Calculated properties

Calculations on a neutral indium antisite on the aluminum site (In_Al) (site 2 of 2) in monoclinic ordered Sc0.2In0.4Al0.4N (space group Cm) (30-atom cell, from the pure elements) with MACE-MPA-0 (machine-learned potential) yield a defect formation enthalpy ΔH_f of 2.96 eV.
Calculations on the (010) surface of Cu2CdGeSe4 (space group Pmn21) (13.7 Å film) with HISS yield a calculated electronic band gap of 1.33 eV. When bulk Cu2CdGeSe4 (wurtz-stannite, Pmn21) is measured, the band gap is 1.2 eV (300 K, direct).
Calculations on orthorhombic V3B3C (space group Cmcm) with DFT (r2SCAN) yield an electronic density of states near the Fermi level (within about 0.4 eV) of 0.397 states/eV per atom.
With PBEsol+SOC, we obtain for the (10-10) surface of TiNbFe4 (space group P-3m1) (4.0 Å film) (remark: doubtful) a γ_surf of 3.03 J/m^2.
Calculations on Cr substituting for V in TaVSi2As2 (space group P4mm) (1 in 4) with HISS yield an electronic density of states near the Fermi level (within about 0.4 eV) of 0.162 states/eV per atom, a spin polarization around the Fermi energy of -22.38 %, a cell spin magnetic moment of 3.24 μ_B and a largest on-site spin moment of 2.936 μ_B.
With DFT (r2SCAN), we obtain for a (001)-oriented surface of orthorhombic InTiHf3 (space group Cmcm) (8.7 Å film) a mean NN distance of 2.923 angstrom, a vertical distance between the film's topmost and bottommost nuclei of 6.787 angstrom and a closest atom–atom distance of 2.760 angstrom.
With DFT (r2SCAN), we obtain for an arsenic-on-niobium substitution (As_Nb) in A15 Nb3Te (2.08% As) a unit cell dimension a of 5.276 angstrom, an avg. dopant–NN distance (14 neighbors) of 3.143 angstrom and a change in average atomic volume of 0.315 %.
Calculations on an antimony-on-chromium substitution (Sb_Cr) in tetragonal dichromium boride (1 in 16) with PET-OMat-S (machine-learned potential) yield an energy of substitution of 3.20 eV.
Calculations on the (10-10) surface of Sc3PtGa2Al3 (space group P-62m) (17.3 Å film) with HSE12 yield a calculated electronic band gap of 0.00 eV.
With r2SCAN+SOC, we obtain for a (11-20)-oriented surface of rhombohedral CuGePSe (space group R3m) (13.4 Å film) (remark: doubtful: it includes the strain energy of another functional's geometry) a γ_surf of 0.56 J/m^2.
Calculations on a (010)-oriented surface of monoclinic Bi2Te2Se (space group P21/m) (10.8 Å film) with DFT-PBEsol (remark: doubtful: the cell's symmetry or starting geometry may have kept it from a lower structure) yield a calculated direct gap E_g,dir of 0.304 eV. Experimentally, bulk Bi2Te2Se (kawazulite, rhombohedral tetradymite-type, R-3m) has a band gap of 0.28 eV (295 K, infrared transmission).
Calculations on a phosphorus-on-nitrogen substitution (P_N) (next to 2 Mg and 4 Zr) in tetragonal Zr3MgN4 (space group I4/mmm) (1 in 20) with DFT-PBEsol yield an electronic density of states near the Fermi level (within about 0.4 eV) of 0.219 states/eV per atom.
With hybrid DFT (HSE06), we obtain for a (010)-oriented surface of orthorhombic AlGa2Mg3 (space group Ibam) (14.2 Å film) (remark: doubtful) an electron work function of 3.56 eV.
With LDA+U, we obtain for an arsenic-on-selenium substitution (As_Se) (site 2 of 2) in orthorhombic ordered Mg0.5Zn0.5Se (space group Pmc21) (1 in 16) a cell spin magnetic moment of 0.990 μ_B and a largest on-site spin moment of 0.273 μ_B.
With DFT-PBEsol, we obtain for a gallium-on-zinc substitution (Ga_Zn) in hexagonal ordered Hg0.5Zn0.5Te (space group P63mc) (1 in 8) an energy of substitution of 0.77 eV.
With r2SCAN+rVV10, we obtain for N substituting for Se (site 5 of 7) in W3ReSSe7 (space group Pm) (14.3% N) an electronic density of states near the Fermi level (within about 0.4 eV) of 0.140 states/eV per atom, a cell spin magnetic moment of 0.000 μ_B and a largest on-site spin moment of 0.000 μ_B.